{"formula": "PNO", "sg": "P3₂", "case": "Si_P, site fraction 1/18", "xc": "r²SCAN+D3(BJ)-ATM", "total spin moment ms of the cell [μ_B]": 1, "largest local magnetic moment (spin contribution) [μ_B]": 0.351}
{"formula": "MnAl₁₂", "sg": "Im3̄", "case": "Au_Al, 2.08% Au doping", "xc": "r2SCAN meta-GGA", "unit-cell edge length a [angstrom]": 7.419, "average distance from the dopant site to its 11 nearest neighbors [angstrom]": 2.774, "volume change per atom [%]": 0.218}
{"formula": "UHg₂", "sg": "P6/mmm", "case": "(101̄0) surface plane, thickness t = 17.6 Å", "xc": "GGA-PBEsol", "average DOS within approximately ±0.2 eV of the Fermi level [states/eV per atom]": 1.762, "spin polarisation near the Fermi level [%]": 58.81, "largest local magnetic moment (spin contribution) [μ_B]": 2.704}
{"formula": "D019 Fe3Ga", "sg": "P63/mmc", "case": "Cu substituting for Fe, 1 in 18", "xc": "HSE06 hybrid DFT", "remark": "doubtful: it includes the strain energy of another functional's geometry", "ΔE_sub [eV]": -0.1}
{"formula": "MgCd3Hg4Se8", "sg": "C2", "xc": "HSE06 hybrid DFT", "calculated electronic band gap [eV]": 1.7}
{"formula": "Al", "case": "(0001) slab, ≈14 Å thick, Al → Ti substitution at the outermost Al sites", "xc": "DFT-LDA", "total magnetic moment per atom [μ_B/atom]": 0.2}
{"formula": "wurtzite GaP", "sg": "P6₃mc", "case": "Re_Ga, 25% Re doping", "xc": "TASK", "calculated energy separation between the highest filled and lowest empty states [eV]": 0.000}
{"formula": "CaScNi2Al4", "sg": "Amm2", "case": "(010) surface, 10.0 Å film", "xc": "GGA-PBEsol", "average DOS within approximately ±0.2 eV of the Fermi level [states/eV per atom]": 0.617}
{"formula": "La₃NTeSe", "sg": "P2₁/m", "case": "(010) surface plane, thickness t = 6.3 Å", "xc": "optB88-vdW", "work function φ [eV]": 3.0}
{"formula": "Cu₂NiIn", "sg": "Cmcm", "xc": "SevenNet-l3i5 (machine-learned potential)", "transverse sound velocity vt of the polycrystalline aggregate [km s⁻¹]": 1.858, "Debye temperature from elastic constants [K]": 260.9}
{"formula": "Ti₃InN", "sg": "Cmmm", "xc": "BEEF-vdW", "average DOS within approximately ±0.4 eV of the Fermi level [states/eV per atom]": 0.696}
{"formula": "TaW3S5Se3", "sg": "P1", "case": "neutral Se-on-S antisite (site 2 of 5), 24-atom cell, from the pure elements", "xc": "r²SCAN+D3(BJ)-ATM", "defect formation enthalpy ΔHf [eV]": 0.6}
{"formula": "Pt4Au", "case": "(101) film, about 10 Å thick ({531} on the underlying cubic axes), with Cu for the outermost Pt", "xc": "HSE06 hybrid DFT", "average DOS within approximately ±0.2 eV of the Fermi level [states/eV per atom]": 0.627}
{"formula": "RuCoNi", "sg": "Pmm2", "case": "(010) surface plane, thickness t = 12.5 Å", "xc": "MACE-MPA-0 (machine-learned potential)", "γ_surf [J/m^2]": 2.5}
{"formula": "WAlO4", "sg": "P21/c", "xc": "PET-OMAD-S (machine-learned potential)", "cell volume per atom [Å³ per atom]": 10, "experimental value": "WAlO4 (C2/m): volume 9.78 Å³/atom (diffraction)"}
{"formula": "CaHSBr", "sg": "P6₃mc", "case": "(112̄0) surface plane, thickness t = 10.8 Å", "xc": "PET-OMAD-S (machine-learned potential)", "γ_surf [J/m^2]": 0.3}
{"formula": "Pd₂AgSn", "sg": "Fm3̄m", "xc": "HSE06 hybrid DFT", "average DOS within approximately ±0.2 eV of the Fermi level [states/eV per atom]": 0.311, "average Fermi velocity [10⁵ m/s]": 11.57}
{"formula": "Sr₃SSe₂", "sg": "P3̄m1", "case": "(112̄0) surface plane, thickness t = 10.8 Å", "xc": "r2SCAN meta-GGA", "CBM depth below vacuum [eV]": 2.0}
{"formula": "Ge₇Si", "sg": "Pm", "case": "v_Ge× (site 1 of 14), Si-rich environment, 32 atoms per supercell", "xc": "GGA-PBEsol", "remark": "doubtful", "defect formation enthalpy ΔHf [eV]": 2.6}
{"formula": "Nb8Pd", "case": "(001) film, about 14 Å thick ({110} on the underlying cubic axes)", "xc": "r2SCAN meta-GGA", "calculated electronic band gap [eV]": 0.0}
{"formula": "MgZrSb", "sg": "I4/mmm", "case": "(001) surface plane, thickness t = 22.1 Å", "xc": "HSE12s+SOC", "remark": "doubtful: it includes the strain energy of another functional's geometry", "γ_surf [J/m^2]": 0.5}
{"formula": "YHfNi", "sg": "P4/nmm", "xc": "r2SCAN meta-GGA", "unit-cell edge length a [angstrom]": 4.494, "c-axis lattice parameter [angstrom]": 6.386}
{"formula": "IrCu₃", "sg": "P6₃/mmc", "xc": "GGA-PBEsol", "lowest zone-center optical phonon frequency (negative if imaginary) [cm-1]": 60.46}
{"formula": "Mo₇Cr", "sg": "R3̄m", "xc": "r2SCAN meta-GGA", "average DOS within approximately ±0.4 eV of the Fermi level [states/eV per atom]": 0.655}
{"formula": "Fe₂Si₃Ge₅As₃P₅", "sg": "P1", "xc": "PBEsol+U", "me* [m_0]": 0.54}
{"formula": "Al₄GeSiO₁₀", "sg": "Amm2", "case": "v_Al× (site 1 of 2), supercell size: 48 atoms", "xc": "r2SCAN meta-GGA", "remark": "doubtful", "total spin moment ms of the cell [μ_B]": 3}
{"formula": "MnFe₂Ni", "sg": "P3m1", "case": "(112̄0) surface plane, thickness t = 7.3 Å", "xc": "r²SCAN+rVV10", "work function φ [eV]": 4.0}
{"formula": "chalcopyrite CuBSe2", "sg": "I-42d", "case": "(110) surface, 3.7 Å film", "xc": "HSE06+BSE", "binding energy Eb of the lowest-energy direct exciton [eV]": 1.268, "lowest bright exciton energy [eV]": 1.873}
{"formula": "ZrIrCo₄", "sg": "F4̄3m", "case": "Zn_Co, site fraction 1/16", "xc": "HSE06 hybrid DFT", "remark": "doubtful: it includes the strain energy of another functional's geometry", "ΔE_sub [eV]": -1.1}
{"formula": "LaIrSbO₆", "sg": "P312", "case": "(112̄0) surface plane, thickness t = 10.6 Å", "xc": "HSEsol", "largest local magnetic moment (spin contribution) [μ_B]": 0.712}
{"formula": "TaVN", "sg": "P3m1", "xc": "rev-vdW-DF2", "average DOS within approximately ±0.4 eV of the Fermi level [states/eV per atom]": 0.529}
{"formula": "Ag₄HgGe₂S₇", "sg": "Cc", "case": "Zn_Ag (site 4 of 4), site fraction 1/8", "xc": "r²SCAN+D3(BJ)-ATM", "remark": "doubtful: it includes the strain energy of another functional's geometry", "ΔE_sub [eV]": -0.2}